In4P3As in R3m by LDA → volume 25.6 Å³ per atom
trirutile Ta$_{2}$VO$_{6}$ by MACE-MPA-0 (machine-learned potential) (remark: not the ground state) → volume 12.0 Å³ per atom [lab value: volume = 11.05 Å³/atom (diffraction)]
Nb2VReS8 in Imm2 by HSE06+D3(BJ) → volume 17.0 Å³ per atom
SrAl2SnO6 in P-3m1 by vdW-DF3-opt2 → volume 12.2 Å³ per atom
PuAl3 in Pm-3m by HSE06 (remark: not the ground state) → volume 19.2 Å³ per atom
niobium disulfide in R-3m, -3% [11-20] uniaxial strain by rev-vdW-DF2 → volume 19.4 Å³ per atom
Ba1 Mn4 P4 Y1 in P4/mmm, under an applied pressure of 4.5 GPa by HSE06 (remark: doubtful: the cell isn't fully relaxed) → volume 18.3 Å³ per atom
B20 cobalt monosilicide, (110) plane strained biaxially by -3% by GFN1-xTB (tight binding) → volume 11.2 Å³ per atom